We ran r2SCAN on Sc$_3$SbO$_7$ in C222$_1$, No. 20 and found that its E$_{form}$ is -3.10 eV atom⁻¹.

We ran rev-vdW-DF2 on CdAsI in Cmcm, No. 63 and found that its E$_{form}$ is -0.25 eV atom⁻¹.

When ordered Ge$_{0.5}$Si$_{0.5}$O$_2$ in P3$_1$21, No. 152 is calculated with r2SCAN, the E$_{form}$ is -2.37 eV atom⁻¹.

We ran r2SCAN+rVV10 on Cs$_2$BaP$_2$O$_7$ in P2$_1$/c, No. 14 and found that its E$_{form}$ is -2.76 eV atom⁻¹.

We ran r2SCAN+rVV10 on Sc6SbS5 in C2/m and found that its E$_{form}$ is -1.93 eV atom⁻¹.

When NdAgAs$_2$ in P4/nmm, No. 129 is calculated with r2SCAN, the E$_{form}$ is -0.89 eV atom⁻¹.

We ran PBEsol on PbZr$_2$O$_2$ in I4/mmm, No. 139 and found that its E$_{form}$ is -2.15 eV atom⁻¹.

We ran r2SCAN on MgZn$_2$S$_3$ in Cmc2$_1$, No. 36 and found that its E$_{form}$ is -1.20 eV atom⁻¹.

We ran HSE06 on Lu$_2$Cu$_2$O$_5$ in Pna2$_1$, No. 33 and found that its E$_{form}$ is -2.35 eV atom⁻¹.

We ran r2SCAN on HfAl$_8$C$_7$ in R$\bar{3}$m, No. 166 and found that its E$_{form}$ is -0.32 eV atom⁻¹.

We ran r2SCAN on CuGeAsSe in Pmn2$_1$, No. 31 and found that its E$_{form}$ is -0.18 eV atom⁻¹.

When NiBe$_8$Ge$_3$Si$_4$P$_{16}$ in I$\bar{4}$, No. 82 is calculated with r2SCAN, the E$_{form}$ is -0.34 eV atom⁻¹.

We ran r2SCAN+rVV10 on GaGe$_2$Sb in I$\bar{4}$2d, No. 122 and found that its E$_{form}$ is 0.01 eV atom⁻¹.

When Fe$_2$Rh$_2$Ga in R$\bar{3}$m, No. 166 is calculated with r2SCAN, the E$_{form}$ is -0.34 eV atom⁻¹.

We ran r2SCAN on NiGaO$_3$ in P$\bar{1}$, No. 2 and found that its E$_{form}$ is -1.51 eV atom⁻¹.

When BaCa$_2$(AsO$_4$)$_2$ in C2/c, No. 15 (NSP calculation) is calculated with r2SCAN+rVV10, the E$_{form}$ is -2.53 eV atom⁻¹.

When CdGa$_4$Sb$_4$S in Cm, No. 8 is calculated with r2SCAN, the E$_{form}$ is -0.32 eV atom⁻¹.

We ran r2SCAN+rVV10 on ordered Mg$_{0.2}$Hg$_{0.8}$Te in Cmc2$_1$, No. 36 and found that its E$_{form}$ is -0.32 eV atom⁻¹.

When copper aluminate spinel is calculated with r2SCAN, the E$_{form}$ is -2.51 eV atom⁻¹. As measured, it has a formation enthalpy of -1824 kJ/mol (powder, DSC of the reaction with CO).

When TiV2N in C2221 is calculated with r2SCAN, the E$_{form}$ is -0.90 eV atom⁻¹.

We ran HSE06+D3 on α-LiGaO2 in R-3m and found that its E$_{form}$ is -2.17 eV atom⁻¹.

We ran r2SCAN on BiInTe$_2$ in R$\bar{3}$m, No. 166 and found that its E$_{form}$ is -0.29 eV atom⁻¹.

When Ca$_2$Ni$_3$Ga$_5$ in Ibam, No. 72 is calculated with r2SCAN, the E$_{form}$ is -0.49 eV atom⁻¹.

We ran r2SCAN+rVV10 on InAlSe2 in I4/mcm and found that its E$_{form}$ is -0.78 eV atom⁻¹.